[r²SCAN+rVV10] HfSe3 [P21/m], Ru substituting for Hf, 1 in 8: unit-cell edge length a = 5.458 angstrom, length of lattice vector b = 3.681 angstrom, lattice parameter c = 9.450 angstrom, average of the 8 shortest interatomic distances from the doping site = 2.687 angstrom, change in average atomic volume = -0.462 %
[r2SCAN] V₈GaC₄ [#2]: unit-cell edge length a = 2.862 angstrom, length of lattice vector b = 7.014 angstrom, lattice parameter c = 7.564 angstrom
[r2SCAN] Cu₂InGaS₄ [#121], Ag on the Cu site, 1 in 8: unit-cell edge length a = 5.450 angstrom, lattice parameter c = 10.88 angstrom, average of the 4 shortest interatomic distances from the doping site = 2.493 angstrom, change in average atomic volume = 1.832 %
[r2SCAN] Ba3Ti2PbO9 [Amm2]: unit-cell edge length a = 12.09 angstrom, length of lattice vector b = 5.895 angstrom, lattice parameter c = 5.957 angstrom
[r2SCAN] HfTiNbSi₆ [#44]: unit-cell edge length a = 3.214 angstrom, length of lattice vector b = 3.281 angstrom, lattice parameter c = 25.45 angstrom, mass density = 6.037 g/cc, avg. NN distance rNN = 2.651 angstrom, shortest interatomic distance = 2.611 angstrom
[HSE06] Pb₃SnSSe₃ [#8]: unit-cell edge length a = 4.303 angstrom, length of lattice vector b = 7.476 angstrom, lattice parameter c = 7.485 angstrom, mass density = 7.366 g/cc, avg. NN distance rNN = 2.891 angstrom, shortest interatomic distance = 2.701 angstrom
[PBEsol] Ag2MnF6 [C2/m], O substituting for F (site 2 of 2), 5.56% O: unit-cell edge length a = 5.459 angstrom, length of lattice vector b = 9.214 angstrom, lattice parameter c = 4.758 angstrom, mean shortest interatomic distance from the doping site = 1.707 angstrom, change in average atomic volume = -2.071 %
[r2SCAN] Sr₄Pd₅Zn₃ [#187], Cu on the Pd site (site 2 of 4), 1 in 15: unit-cell edge length a = 4.412 angstrom, lattice parameter c = 16.94 angstrom, average of the 3 shortest interatomic distances from the doping site = 2.513 angstrom, change in average atomic volume = 0.023 %
[r2SCAN] RhIr₂Te₆ [#12]: unit-cell edge length a = 20.04 angstrom, length of lattice vector b = 4.027 angstrom, lattice parameter c = 5.410 angstrom, lattice angle β of the conventional cell = 90.30 deg
[PBEsol] HgTl, (110) slab, about 11 Å thick: unit-cell edge length a = 3.748 angstrom, length of lattice vector b = 5.300 angstrom, avg. NN distance rNN = 3.201 angstrom, separation of the outermost nuclei along the surface normal = 8.013 angstrom
[r2SCAN] AgZn₂GaSe₄ [#6], Pb on the Ga site, 1 in 4: unit-cell edge length a = 6.697 angstrom, length of lattice vector b = 4.059 angstrom, lattice parameter c = 7.236 angstrom, average of the 4 shortest interatomic distances from the doping site = 2.914 angstrom, change in average atomic volume = 2.528 %
[r2SCAN] BaTiAs₂O₈ [#147]: unit-cell edge length a = 5.101 angstrom, lattice parameter c = 7.661 angstrom
[r2SCAN] La2Au3AgSi4 [P-4m2], In substituting for Au (5-fold site), 1 in 12: unit-cell edge length a = 4.426 angstrom, lattice parameter c = 10.21 angstrom, average of the 5 shortest interatomic distances from the doping site = 2.670 angstrom, change in average atomic volume = 1.099 %
[r2SCAN] magnesium germanium phosphide [#122]: unit-cell edge length a = 5.768 angstrom, lattice parameter c = 10.61 angstrom
[HSE06] BaB₂PbO₆ [#148], Se on the O site, 1 in 24: unit-cell edge length a = 5.148 angstrom, lattice parameter c = 18.39 angstrom, mean shortest interatomic distance from the doping site = 1.997 angstrom, change in average atomic volume = 3.005 %
[r2SCAN] Ti₂Nb₅Mo [#139], Ta on the Nb site (8-fold site), 10% Ta: unit-cell edge length a = 4.617 angstrom, lattice parameter c = 13.08 angstrom, average of the 8 shortest interatomic distances from the doping site = 2.800 angstrom, change in average atomic volume = 0.029 %
[HSE06] antipolar orthorhombic zirconia: unit-cell edge length a = 5.084 angstrom, length of lattice vector b = 10.07 angstrom, lattice parameter c = 5.248 angstrom, mass density = 6.093 g/cc, avg. NN distance rNN = 2.082 angstrom, shortest interatomic distance = 2.047 angstrom; vs experimental value: a = 10.086, b = 5.261, c = 5.091 Å (powder, time-of-flight neutron diffraction, on the paper's own axes); ZrO2 (baddeleyite, P21/c): density 5.69 g/cm³ (specific gravity of pigment)
[r2SCAN] Ag₂HgSiS₂Se₂ [#5], Sb on the Se site, 1 in 8: unit-cell edge length a = 12.99 angstrom, length of lattice vector b = 5.719 angstrom, lattice parameter c = 5.758 angstrom, mean shortest interatomic distance from the doping site = 2.564 angstrom, change in average atomic volume = 0.926 %
[r2SCAN] pyrite-type Ir₃Te₈ [#148], Se on the Te site (4-fold site), 1 in 32: unit-cell edge length a = 9.217 angstrom, lattice parameter c = 11.11 angstrom, average of the 4 shortest interatomic distances from the doping site = 2.717 angstrom, change in average atomic volume = -0.751 %
[r2SCAN] LaYBi [#129]: unit-cell edge length a = 4.677 angstrom, lattice parameter c = 8.991 angstrom, mass density = 7.376 g/cc, avg. NN distance rNN = 3.350 angstrom, shortest interatomic distance = 3.307 angstrom
[r2SCAN] ZrV2Ga4 [I4/mmm]: unit-cell edge length a = 6.434 angstrom, lattice parameter c = 5.157 angstrom, mass density = 7.342 g/cc, avg. NN distance rNN = 2.579 angstrom, average bond length from V to its 10 closest atoms = 2.643 angstrom; vs experimental value: a = 6.462, c = 5.207 Å
[r2SCAN] TaNbRu4Rh2 [Pmm2]: unit-cell edge length a = 3.875 angstrom, length of lattice vector b = 3.881 angstrom, lattice parameter c = 7.702 angstrom
[r2SCAN] fergusonite YNbO4 [C2/c], H substituting for O (4-fold site), 1 in 16: unit-cell edge length a = 7.055 angstrom, length of lattice vector b = 10.97 angstrom, lattice parameter c = 5.084 angstrom, mean shortest interatomic distance from the doping site = 1.897 angstrom, change in average atomic volume = -0.096 %
[r2SCAN] Ti₂SnO₆ [#162], In on the Ti site, 1 in 6: unit-cell edge length a = 5.089 angstrom, lattice parameter c = 4.439 angstrom, average of the 6 shortest interatomic distances from the doping site = 2.115 angstrom, change in average atomic volume = 2.836 %
[r2SCAN] Zn₂SnSe₄ [#82], In on the Sn site, 1 in 5: unit-cell edge length a = 5.621 angstrom, lattice parameter c = 11.33 angstrom, average of the 4 shortest interatomic distances from the doping site = 2.594 angstrom, change in average atomic volume = -0.278 %
[r2SCAN] 3R-ScCuO₂: unit-cell edge length a = 3.223 angstrom, lattice parameter c = 17.10 angstrom; vs experimental value: a = 3.216, c = 17.089 Å (diffraction)
[r2SCAN] lanthanum diselenide [#14]: unit-cell edge length a = 8.623 angstrom, length of lattice vector b = 4.287 angstrom, lattice parameter c = 8.562 angstrom, mass density = 6.230 g/cc, avg. NN distance rNN = 2.846 angstrom, lattice angle β of the conventional cell = 90.22 deg
[PBEsol] ZrNi₂Si₂ [#139], Au on the Si site, 1 in 10: unit-cell edge length a = 3.754 angstrom, lattice parameter c = 9.735 angstrom, average of the 5 shortest interatomic distances from the doping site = 2.455 angstrom, change in average atomic volume = 2.301 %
[PBEsol] elpasolite Rb₂NaErF₆: unit-cell edge length a = 8.824 angstrom
[r2SCAN] chalcopyrite zinc silicon arsenide, Mn on the Si site, 1 in 10: unit-cell edge length a = 5.591 angstrom, lattice parameter c = 11.03 angstrom, average of the 4 shortest interatomic distances from the doping site = 2.430 angstrom, change in average atomic volume = 0.444 %
[r2SCAN] NbRh [P4/mmm], Pb substituting for Nb, 1 in 16: unit-cell edge length a = 2.862 angstrom, lattice parameter c = 3.851 angstrom, average of the 12 shortest interatomic distances from the doping site = 2.867 angstrom, change in average atomic volume = 0.880 %
[r²SCAN+rVV10] Sn₄S₃Se₃Te₂ [#6]: unit-cell edge length a = 6.624 angstrom, length of lattice vector b = 3.825 angstrom, lattice parameter c = 12.61 angstrom, mass density = 5.527 g/cc, avg. NN distance rNN = 2.690 angstrom, lattice angle β of the conventional cell = 90.30 deg